First-principles data

Task: estimate the PET-OMat-S (machine-learned potential) result for Zr3TaN4 (Pmm2).
Answer: lowest zone-center optical phonon frequency (negative if imaginary) 133.0 cm-1

Task: estimate the AM05 result for ZrTiMo$_2$N$_4$ (Pmmm).
Answer: electronic density of states near the Fermi level (within about 0.2 eV) 0.586 states/eV per atom

Q: What does r2SCAN meta-GGA give for CuSnF$_6$ (P-1) (-4.5% uniaxial strain along [010]) (remark: without LO-TO splitting)?
A: The ω$_{max}$(Γ) is 611 cm-1.

Task: estimate the GFN1-xTB (tight binding) result for B$_2$AsN (P-4m2).
Answer: atomic volume 10 Å³ per atom

Task: estimate the DFT (PBEsol) result for PtAu$_5$ (Cmmm).
Answer: unit cell dimension a 4.124 Å, lattice parameter b 11.97 Å, unit cell dimension c 4.045 Å, density ρ 19.63 g/cm³ and average nearest-neighbor distance 2.830 Å

Q: What does HSE03 give for Ta$_3$In (P6$_3$/mmc)?
A: The electronic density of states near the Fermi level (within about 0.2 eV) is 1.009 states/eV per atom.

Task: estimate the PET-OMat-S (machine-learned potential) result for VNi (P4/mmm).
Answer: atomic volume 12 Å³ per atom

Task: estimate the r2SCAN meta-GGA result for ordered K$_{0.5}$Na$_{1.5}$Te (P-4m2).
Answer: electron effective mass m* 0.26 mₑ

Task: estimate the DFT (PBEsol) result for TiRh$_4$ (I4/mmm) (on the lattice of CrRh4).
Answer: electronic density of states near the Fermi level (within about 0.2 eV) 1.143 states/eV per atom

Task: estimate the r2SCAN meta-GGA result for GeTe2 (Pbcn).
Answer: ΔE$_f$ 0.1 eV atom⁻¹

Q: What does HSE06 hybrid DFT give for La$_3$CAs (Pm-3m)?
A: The calculated electronic band gap is 0.0 eV.

Q: What does DFT (PBEsol) give for GaAlNP (P3m1) (at 4.5 GPa)?
A: The lowest zone-center optical phonon frequency (negative if imaginary) is 105.5 cm-1.

Q: What does DFT (PBEsol) give for Pt$_7$Mg (Fm-3m)?
A: The ΔE$_f$ is -0.3 eV atom⁻¹.
In experiments on it, the formation enthalpy is -211.2 kJ/mol (powder, 298 K, solution calorimetry in liquid tin).

Task: estimate the r2SCAN meta-GGA result for ordered GaP$_{0.4}$As$_{0.6}$ (I-4m2).
Answer: calculated electronic band gap 1.4 eV
Experimentally, GaP0.4As0.6 (alloy, F-43m) has a band gap of 1.91 eV (300 K).

Q: What does MACE-MPA-0 (machine-learned potential) give for ScMnNiPt (F-43m)?
A: The lowest zone-center optical phonon frequency (negative if imaginary) is 89.88 cm-1.

Task: estimate the HISS result for Ti$_3$MoIr$_2$ (Cmmm) (+1% biaxial strain in the (001) plane).
Answer: atomic volume 15 Å³ per atom